Simulation summary

DFT (r2SCAN) run on ScIrAl [P-62m] finished: bulk modulus B0 = 147 GPa
PET-OMat-S (machine-learned potential) run on Ru2AgCu3 intermetallic [Amm2, no. 38], +3% [001] uniaxial strain finished: E(ε) − E(0) = 4.340 meV atom⁻¹, σ (uniaxial, tension positive) = 3.227 GPa
rev-vdW-DF2 run on δ-gallium selenide [P63mc, no. 186], ε = +2.4% along [1-100], all other strain components zero finished: E(ε) − E(0) = 3.593 meV atom⁻¹, σ (uniaxial, tension positive) = 2.035 GPa
r²SCAN+D3(BJ) run on C12H12O4 [C2/m, no. 12], at a pressure of 3 GPa (remark: without LO-TO splitting) finished: highest Γ-point phonon frequency = 3237 cm^-1
DFT (PBEsol) run on lanthanum iron mercury oxide (La2FeHgO6) [R-3, no. 148], ordering with R-3 symmetry, 57% of pairs unlike (remark: doubtful) finished: magnetization M = 0.20 Bohr magnetons per atom
vdW-DF2 run on C8H2F4O4 [C2/m, no. 12] (remark: doubtful: it includes the strain energy of another functional's geometry) finished: ΔEf = -0.94 eV per atom
DFT (r2SCAN) run on molybdenum gold oxide (Mo4Au3O12) [Im-3, no. 204] finished: density of states within about 0.4 eV of the Fermi energy = 0.288 states/eV per atom
DFT (PBEsol) run on As3B4GaPSb [P1, no. 1], -2% equibiaxial strain in (100) finished: direction-averaged hole mass mh (harmonic mean) = 0.244 mₑ, E(ε) − E(0) = 11.18 meV atom⁻¹, average of the two in-plane principal stresses (tension taken as positive) = -5.886 GPa
PET-OMat-S (machine-learned potential) run on CoAu3Ni3 intermetallic [Imm2, no. 44] finished: ΔEf = 0.11 eV per atom
SevenNet-l3i5+D3(BJ) (machine-learned potential) run on HfS8Se2Sn4 [C2/m, no. 12], +1.5% equibiaxial strain in (001) finished: V/N = 23.3 Å³ per atom
MVS run on copper aluminate spinel, +1% [001] uniaxial strain finished: magnetization M = 0.14 Bohr magnetons per atom
rVV10 run on tantalum pentoxide (Ta2O5) [C2/m, no. 12] finished: polycrystalline shear modulus in the Voigt-Reuss-Hill approximation = 56.41 GPa, Young's modulus (Voigt–Reuss–Hill average) = 154.8 GPa, Poisson's ratio from the Hill-averaged bulk and shear moduli = 0.372, longitudinal sound speed in the polycrystalline material = 6.130 km/s, polycrystalline shear wave velocity = 2.770 km/s, ΘD (elastic) = 383.5 K; vs expt.: Ta2O5 (phase not stated): shear modulus = 58 GPa (effective C44 of textured sputtered film, surface acoustic waves), Young's modulus = 117 GPa (solid (dense) thin film), Poisson's ratio = 0.23 (deposited film), longitudinal speed of sound = 4.8 km/s (textured polycrystalline sputtered film), transverse speed of sound = 2.6 km/s (textured polycrystalline sputtered film)
rVV10 run on C6H2B2Cl2O4 [P-1, no. 2] finished: V/N = 12.5 Å³ per atom; vs expt.: volume = 13.04 Å³/atom (100 K, diffraction)
PET-OMat-S (machine-learned potential) run on AuCuZn2 intermetallic [Pmmn, no. 59], biaxially strained by -2.4% in the (001) plane, cell otherwise fixed (remark: without LO-TO splitting) finished: highest Γ-point phonon frequency = 223 cm^-1
GW (G0W0 from HSE06) run on germanium diselenide (GeSe2) [P41212, no. 92] finished: calculated lowest direct band-gap energy E_dir = 3.021 eV; vs expt.: GeSe2 (P21/c): band gap = 2.5 eV (crystalline)
evGW0@r²SCAN run on calcium nickel oxide (CaNiO3) [P63mc, no. 186] finished: calculated band gap = 3.53 eV
DFT (PBEsol) run on AsLaSb [P4/nmm, no. 129] finished: ΔEf = -0.92 eV per atom
DFT (r2SCAN) run on cadmium osmium bromide (CdOsBr6) [R-3, no. 148] (remark: doubtful: the cells may be in different spin or electronic states, so their differences needn't come from the stated change) finished: density of states within about 0.2 eV of the Fermi energy = 0.930 states/eV per atom
DFT (PBEsol) run on ruthenium indium fluoride (RuInF6) [R-3m, no. 166] (remark: not the ground state; without LO-TO splitting) finished: highest Γ-point phonon frequency = 607 cm^-1
DFT (PBEsol) run on FeIr3 intermetallic [Pm-3m, no. 221] (remark: doubtful) finished: magneto-crystalline anisotropy energy per atom (positive values indicate an easy axis) = -1.414 meV atom⁻¹, K_MCA (> 0 for an easy axis) = -16.93 MJ/m³
SOGGA run on AgAsHfSi [P4/nmm, no. 129] finished: density of states within about 0.2 eV of the Fermi energy = 0.217 states/eV per atom
hybrid DFT (HSE06) run on AuRhSe2 [P63/mmc], +6.75% shear strain between [0001] and [11-20] finished: calculated lowest direct band-gap energy E_dir = 1.648 eV, E(ε) − E(0) = 4.739 meV atom⁻¹, shear stress = 1.036 GPa
DFT (r2SCAN) run on gallium aluminum nitride (GaAlN2) [Cm, no. 8] finished: direction-averaged hole mass mh (harmonic mean) = 0.605 mₑ
HSE06+BSE run on lanthanum gold oxide (LaAuO3) [Ama2, no. 40] (remark: doubtful) finished: exciton binding energy (lowest direct state) = 1.205 eV, lowest optically allowed excitonic transition energy = 2.992 eV
DFT (PBEsol) run on UCoGa intermetallic [P-62m, no. 189] finished: V/N = 15.7 Å³ per atom
N12 run on Mo2S3Se3Ta [Cm, no. 8] finished: calculated band gap = 0.00 eV
hybrid DFT (HSE06) run on LiScRhPt intermetallic [F-43m, no. 216] finished: lowest zone-center optical phonon frequency (negative if imaginary) = 140.6 cm^-1
LMBJ run on yttrium gallium oxide (Y3GaO6) [Cmc21, no. 36] (remark: doubtful) finished: direction-averaged hole mass mh (harmonic mean) = 2.333 mₑ
hybrid DFT (HSE06) run on Ti2RuNiBi2 intermetallic [I-42d, no. 122] finished: calculated band gap = 0.66 eV
r²SCAN+D3(BJ) run on AsInS [C2/m, no. 12], fixed InSbS cell finished: ⟨dNN⟩ = 2.567 Å, average distance from the As site to its 3 nearest neighbors = 2.606 Å
hybrid DFT (HSE06) run on CsKCa2P2 [P4mm] finished: calculated lowest direct band-gap energy E_dir = 2.447 eV, median energy of optical excitations = 4.896 eV
DFT (PBEsol) run on RbK4CuBi2 intermetallic [R-3m, no. 166] finished: V/N = 37.3 Å³ per atom